When rubidium samarium telluride (RbSmTe2) in R-3m is calculated with PBEsol, the volume is 38.0 Å³/atom.
Experimentally, BPS4 (I222) has a volume of 22.15 Å³/atom (diffraction). When BPS4 in I-4 is calculated with PBEsol, the volume is 18.5 Å³/atom.
When the Li-Ag-Cd compound Li2AgCd in F-43m is calculated with PBEsol, the volume is 16.9 Å³/atom.
We ran PET-MAD-S 1.6 (machine-learned potential) on Sc2In2Al3GaN8 in C2/m and found that its volume is 10.2 Å³/atom.
We ran PET-OMAD-S (machine-learned potential) on Al2 As4 Ga2 In1 P1 in Cm and found that its volume is 23.2 Å³/atom.
When Ge1 Pt2 Si1 in P21/m is calculated with PBE, the volume is 16.2 Å³/atom.
When Ge1 Pt8 Si7 in Pm is calculated with PET-OMat-S (machine-learned potential), the volume is 15.5 Å³/atom.
When Ba1 O6 Sr1 Ti1 Zr1 in Pmmm is calculated with PBE+U, the volume is 13.9 Å³/atom.
We ran PBEsol on BST 50/50 in Fm-3m and found that its volume is 12.2 Å³/atom.
When La3ScGe3 in P-6m2 is calculated with r²SCAN, the volume is 28.9 Å³/atom.
We ran PBEsol on CoNi2Si6 in P-3m1 and found that its volume is 12.7 Å³/atom.
We ran LDA on S3 Se1 Sn4 in Pm-3m and found that its volume is 23.7 Å³/atom.
Experiment gives CaCd2As2 (P-3m1) a volume of 23.99 Å³/atom (diffraction). We ran PBEsol on calcium cadmium arsenide (CaCd2As2) in P-3m1 and found that its volume is 23.4 Å³/atom.
When molybdenum ruthenium iridium oxide (MoRu2IrO8) in Pm is calculated with r²SCAN, the volume is 10.7 Å³/atom.
When Ru9Hg3B2C in P-3m1 is calculated with SevenNet-0 (machine-learned potential) (remark: doubtful: it relaxed to a cell whose proportions differ from the given one's by over 8%), the volume is 14.2 Å³/atom.
When the Sn-Au-Ag-In compound SnAu2Ag4In5 in Cm is calculated with PBE, the volume is 22.2 Å³/atom.